Simulation summary

Within DFT (LDA), SnPbS2 (space group Amm2) (-0.5% (001) biaxial strain) is found to have an average volume per atom of 23.2 Å3/atom.
ReMo2S4Se2 (space group Cm) (+0.75% (001) biaxial strain) was studied in rev-vdW-DF2, where its average volume per atom equals 18.8 Å3/atom.
Measurements on unstrained SrRuO3 (Pnma) find a volume of 12.08 Å³/atom (diffraction). Within DFT (r2SCAN), SRO (space group Imma) (-2% (010) biaxial strain) is found to have an average volume per atom of 11.9 Å3/atom.
Within MACE-MPA-0 (machine-learned potential), LuHO2 (space group P21/m) is found to have an average volume per atom of 10.4 Å3/atom.